hexagonal-diamond Ge (P63/mmc), +1% uniaxial strain along [11-20] by PET-OMAD-S (machine-learned potential) -> volume 22.9 Å³/atom; vs measured: unstrained Ge (Fd-3m): volume = 22.64 Å³/atom (298 K, diffraction)
ZrTiH<sub>2</sub> (Pm, #6) by PET-MAD-S 1.6 (machine-learned potential) -> volume 11.5 Å³/atom
cubic Ba<sub>2</sub>CaWO<sub>6</sub>, +1.6% biaxial strain parallel to (001) by PET-MAD-S 1.6 (machine-learned potential) -> volume 15.2 Å³/atom; vs measured: unstrained Ba2CaWO6 (I4/m): volume = 14.81 Å³/atom (diffraction)
Nb<sub>2</sub>Mo<sub>2</sub>Se<sub>5</sub>Te<sub>3</sub> (Pm, #6), uniaxially strained by +1.6% along [001] by r2SCAN+rVV10 (remark: doubtful: the cell may not be fully relaxed) -> volume 23.7 Å³/atom
Ba3HfPb2O9 (Amm2) by GGA-PBEsol -> volume 15.2 Å³/atom
Nb<sub>2</sub>O<sub>5</sub> (Pbam, #55) by MACE-MPA-0 (machine-learned potential) -> volume 17.7 Å³/atom; vs measured: Nb2O5 (C2/c): volume = 11.91 Å³/atom (diffraction)
HfPtTe<sub>4</sub> (P2/m, #10), P = 2 GPa by rVV10 -> volume 28.4 Å³/atom
Ga4Al4N7P (Cm) by GGA-PBEsol -> volume 11.9 Å³/atom